Computed values

| compound | space group | system | method | remark | result | observed |
|---|---|---|---|---|---|---|
| beta-CsBiS$_{2}$ | P2$_{1}$/c | Zr on the Bi site, 1-in-8 replacement | hybrid DFT (HSE06) | - | calculated maximum bandgap in the neighbourhood of the Fermi energy 1.444 eV; calculated E$_{gap}$ (HOMO-LUMO) 0.000 eV | undoped CsBiS2 (β, CsSbS2 type, P21/c): band gap 1.43 eV |
| Sr$_{2}$UCu$_{2}$S$_{5}$ | C2/m | neutral Cu vacancy, 30-atom supercell | CAM-B3LYP | doubtful | calculated maximum bandgap in the neighbourhood of the Fermi energy 2.886 eV | - |
| Hf$_{5}$S$_{7}$Se$_{3}$ | - | ultrathin sheet | MS-PBEl | - | calculated maximum bandgap in the neighbourhood of the Fermi energy 1.210 eV; calculated E$_{gap}$ (HOMO-LUMO) 1.210 eV | - |
| Sb$_{2}$S$_{2}$Se | C2/m | neutral Se vacancy, 30-atom supercell | rev-vdW-DF2 | - | calculated maximum bandgap in the neighbourhood of the Fermi energy 0.401 eV; calculated E$_{gap}$ (HOMO-LUMO) 0.401 eV | Sb2S2Se (alloy, Pnma): band gap 1.42 eV (film, optical transmission) |